Simulation summary

The (111) surface of Cu in Fm-3m was studied in RPA, on RPBE's structures (remark: relaxed again to a volume 10% larger than its try's), where its adsorption energy of OH in the RPA equals -0.08 eV. The (010) face of CdAg<sub>2</sub>GeTe<sub>3</sub>Se in Cm, no. 8 was studied in r2SCAN meta-GGA (remark: on (010), next to Ag, Cd and Te), where its barrier to splitting adsorbed H2 in r2SCAN equals 1.04 eV, its barrier to splitting gaseous H2 in r2SCAN equals 0.965 eV, its energy of H2's fragments side by side in r2SCAN equals 0.37 eV and its transition-state energy for splitting H2 in r2SCAN equals 0.97 eV. The (131) face of Ta<sub>8</sub>BiLa<sub>7</sub>O<sub>8</sub>N<sub>16</sub> in Fmm2, no. 42 was studied in r2SCAN meta-GGA, where its surface energy equals 1.52 J/m2. the Ba-Au compound Ba<sub>8</sub>Au<sub>5</sub> in C2/m, no. 12 was studied in r2SCAN meta-GGA, where its density equals 5.80 g/cm³, its energy above competing phases equals 16 meV/atom, its cohesive energy equals 3.19 eV/atom and its states at Fermi level equals 0.80 per eV per atom. Within r2SCAN meta-GGA, Ni<sub>5</sub>SiB in P4/mmm, no. 123 (remark: the magnetic order is undecided) is found to have a magnetic moment of 0.06 μB/atom. Cs3K in P63/mmc was studied in r2SCAN+rVV10, where its calculated band gap equals 0.00 eV. Within HSE06 hybrid DFT, Na<sub>2</sub>SiAs<sub>2</sub> in Ibam, no. 72 is found to have a calculated band gap of 1.28 eV. In3Se2 in R-3m was studied in r2SCAN+rVV10, where its bulk modulus equals 41 GPa. the Ca-Pb compound Ca<sub>6</sub>Pb<sub>5</sub> in Immm, no. 71 was studied in r2SCAN+rVV10, where its volume equals 31.4 Å³/atom. MgCu2-type W<sub>2</sub>Zr was studied in r2SCAN meta-GGA, where its volume equals 18.5 Å³/atom. Experiment gives W2Zr (Fd-3m) a volume of 18.36 Å³/atom (diffraction). Ti<sub>16</sub>Fe<sub>12</sub>CoCa<sub>3</sub>O<sub>48</sub> in P1, no. 1 was studied in r2SCAN+U, where its formation energy equals -2.70 eV/atom. Within DFT (PBEsol), the (100) face of orthorhombic VCaO<sub>3</sub> is found to have a surface energy of 1.19 J/m2.